DFT results

wurtzite CdTe [P63mc] | HSE06 hybrid DFT | calculated band gap: 1.5 eV; vs experimental value: CdTe (P63mc): band gap 1.47 eV (film, UV-Vis absorption)
Mg₃BN₃ (magnesium boron nitride) [P4/mmm, tetragonal], +1% uniaxial strain along [001] | DFT-LDA | calculated band gap: 0.4 eV
zinc mercury telluride Zn₂HgTe₃ [P1, triclinic] | mBEEF | calculated band gap: 0.4 eV
Pb₇S₂Se₂Te₃ [C2/m, monoclinic] | HSE06 hybrid DFT | calculated band gap: 0.9 eV
copper germanide Cu₂Ge₃ [P6₃/mmc, hexagonal], on the lattice of Au2Ge3 | HSE06 hybrid DFT | calculated band gap: 0.0 eV
Li₂MgSiS₄ [I4̄, tetragonal] | HSE12s | calculated band gap: 4.5 eV
Ag2HfS2Se [C2/m], -1% uniaxial strain along [010] | DFT (PBEsol) | calculated band gap: 0.9 eV
Hf-Co-Al compound HfCo₄Al₅ [P4/mmm, tetragonal] | LAK | calculated band gap: 0.0 eV
Zn-Pd-Ga-Al compound Zn₃PdGa₂Al₃ [P6̄2m, hexagonal] | HSE06 hybrid DFT | calculated band gap: 0.0 eV
C₆H₂F₄O₂ [P2₁/c, monoclinic], at 3 GPa | DD-RSH-CAM | calculated band gap: 6.4 eV
Ta-Ni compound Ta₃Ni₄ [I4/mmm, tetragonal], +1.6% biaxial strain in the (110) plane | HSE06 hybrid DFT | calculated band gap: 0.0 eV
barium strontium calcium telluride BaSr₂CaTe₄ [P2/m, monoclinic] | B1WC | calculated band gap: 2.3 eV